Simulation summary

| crystal | space group | case | observed | method | remark | atomic volume [A^3/atom] |
|---|---|---|---|---|---|---|
| CoMn2Ge | F-43m | - | - | r2SCAN+rVV10 | doubtful: the run may have ended in a false, metastable or unconverged electronic or spin state | 13.0 |
| KRbMg2Bi2 | P4mm | - | - | LAK | - | 36.1 |
| LiRbTeCl6 | P312 | - | - | WC | - | 31.0 |
| Li2CsAs | R-3m | - | - | MS2 | - | 27.2 |
| AlB3N4 | P-4m2 | at 3 GPa | - | r²SCAN | - | 6.9 |
| Ca2O2Cl3 | C2/m | - | - | HSE06 | - | 23.2 |
| HgCd2Te3 | Imm2 | - | - | GGA-PBEsol | - | 34.3 |
| GaAuHf | F-43m | - | - | GGA-PBEsol | - | 19.8 |
| Ga2In2PAs3 | P3m1 | +3.6% uniaxial strain along [0001] | - | vdW-DF2 | - | 29.5 |
| calcium metaniobate (CaNb2O6) | C2/m | -0.5% biaxial strain in the (001) plane | unstrained CaNb2O6 (Pbcn): volume 12.41 Å³/atom (diffraction) | HSEsol | - | 13.4 |
| AuKS | Pnma | - | AuKS (Cmcm): volume 26.89 Å³/atom (diffraction) | r²SCAN | - | 31.0 |
| Zr4N | Cmmm | - | - | r²SCAN | - | 19.6 |
| Ba2SrZr3O9 | P63/mmc | - | - | rigid-ion Morse (force field) | - | 15.4 |
| Al4BP5 | R3m | - | - | PET-OMAD-S (machine-learned potential) | - | 18.7 |
| ZrInNaSe3 | P21/m | - | - | GGA-PBEsol | - | 24.5 |
| CsNaPH | P3m1 | - | - | MACE-MPA-0+D3(BJ) (machine-learned potential) | - | 25.6 |
| copper(I) sulfide (Cu2S) | Pn-3m | - | Cu2S (P43212): volume 15.02 Å³/atom (diffraction) | PET-MAD-S 1.6 (machine-learned potential) | - | 19.9 |
| SnPd7 | Fm-3m | - | - | GFN1-xTB (tight binding) | - | 15.3 |
| PdNb3 | Pm-3n | - | - | OFR2 | - | 17.0 |
| Ba3SeTe2 | Immm | - | - | optPBE-vdW | - | 41.8 |
| W2Ti2GeSi7 | P4mm | - | - | HSEsol | - | 13.6 |
| NbAgGa2 | P4/mmm | - | - | LDA | - | 15.4 |
| CdSnGeZnO4 | Pm | - | - | optB86b-vdW | - | 14.6 |
| AlIrFeHf | F-43m | - | - | GGA-PBEsol | - | 14.3 |